Formula & Symmetry & System & experiment & Method & Calculated VBM–CBM gap [eV] \\
\hline
Ac$_4$BrCl$_3$O$_4$ & I4mm & - & - & PBE0 & 6.48 \\
Ge8SSe5Te2 & Pm & - & - & DFT (LDA) & 0.47 \\
AlInN$_6$Sc$_4$ & Cmmm & (010) face, 6.7 Å slab & - & RPBE & 1.01 \\
ordered GaTe$_{0.5}$Se$_{0.5}$ & P3m1 & two-dimensional structure, 3 layers thick & GaTe0.5Se0.5 (alloy, monoclinic, C2/m): band gap = 1.8 eV (nanostructure, photoluminescence) & r2SCAN+D3(BJ) & 1.18 \\
AlGa$_3$In$_4$S$_4$Se$_4$ & Pm & - & - & r2SCAN+D4 & 1.19 \\
ordered Ga$_{0.2}$Al$_{0.8}$As & I$\bar{4}$ & (100) face, 13.5 Å slab & - & hybrid DFT (HSE06) & 1.09 \\
F$_2$Sr & - & (111) thin film, roughly 10 Å in thickness, outermost F sites occupied by Cl & - & DFT (PBE) & 5.50 \\
As$_2$Be$_2$Mg & P$\bar{3}$m1 & (11$\bar{2}$0) face, 7.5 Å slab & - & HSE06@PBE & 1.73 \\
MgGeN2 & P3m1 & (11-20) surface, 4.9 Å film & MgGeN2 (Pna21): band gap = 4.28 eV (film, optical transmittance) & hybrid DFT (HSE06) & 1.93 \\
BiSb$_3$Se$_3$Te$_3$ & Pm & two-dimensional structure, 2 layers thick & - & HSE06@PBE & 0.63 \\
SnGeSe2 & Pmc21 & sheet, 1 layer & - & DFT (LDA) & 0.95 \\
ordered AlSe$_{0.5}$S$_{0.5}$ & R3m & - & - & PBE+D3(BJ) & 1.26 \\
AuCu3-type YIn3 & Pm-3m & - & band gap = 0 eV (a metal, no gap) & DFT (LDA) & 0.00 \\
GeO$_8$PbSiSn & P2 & - & - & DFT (PBE) & 0.95 \\
ordered Zn$_{0.5}$Cd$_{0.5}$O & - & (110) thin film, film thickness ~9 Å, {100}-oriented with respect to the parent cubic axes & - & DFT (PBEsol) & 0.00 \\
ordered Sn$_{0.5}$Ge$_{0.5}$O$_2$ & Cmmm & - & - & revTPSS & 1.15 \\